KNiH3 (P63/mmc, No. 194) was studied in DFT-r2SCAN, where its bulk modulus equals 34 GPa.
Within r2SCAN+U, A-site-ordered perovskite GdCu3Fe4O12 is found to have a bulk modulus of 209 GPa.
SbI (antimony monoiodide) (C2/m, No. 12) was studied in r2SCAN+rVV10, where its bulk modulus equals 16 GPa.
Within DFT-r2SCAN, Y2ZnSi3 (Imm2) is found to have a bulk modulus of 95 GPa.
Within DFT-r2SCAN, Sc3AsN (Cmcm) is found to have a bulk modulus of 120 GPa.
Within r2SCAN+rVV10, BaBe2N2 (I4/mcm, No. 140) is found to have a bulk modulus of 108 GPa.
Mn6FeCo5 (Immm, No. 71) was studied in DFT-r2SCAN, where its bulk modulus equals 171 GPa.
Y3ZnIn2 (P4/mmm) was studied in DFT-r2SCAN, where its bulk modulus equals 64 GPa.
Within r2SCAN+rVV10, Al3Se (R-3m, No. 166) is found to have a bulk modulus of 67 GPa.
O3-NaScO2 (R-3m) was studied in r2SCAN+rVV10, where its bulk modulus equals 118 GPa.
CeN (Fm-3m) was studied in DFT-r2SCAN, where its bulk modulus equals 123 GPa. When it is measured, the bulk modulus is 156 GPa (with its pressure derivative fixed at 4, at room temperature, by x-ray diffraction under pressure, on a powder).
Within DFT-r2SCAN, Al(IO3)3 (aluminum iodate) (P63, No. 173) is found to have a bulk modulus of 40 GPa.